According to rev-vdW-DF2, WMo₃S₈ (space group Pmm2) ((010)-plane biaxial strain: +1%) has a strain energy of 3.016 meV/atom and an average in-plane normal stress (+ tensile, − compressive) of 2.675 GPa. At the DFT-PBE level, ZnSnAs₂ (space group P3m1) shows a V/N of 26.3 Å³ per atom. When ZnSnAs2 (I-42d) is measured, the volume is 25.04 Å³/atom (diffraction). At the PET-OMat-S (machine-learned potential) level, Au₂CuSn₃ (space group Cm) shows a V/N of 22.4 Å³ per atom. At the revPBE level, SrZnTaO₄ (space group I4mm) (lattice fixed to that of SrZnRuO₄) shows a near-Fermi-level density of states (DOS, window half-width ≈ 0.2 eV) of 0.294 states/eV per atom.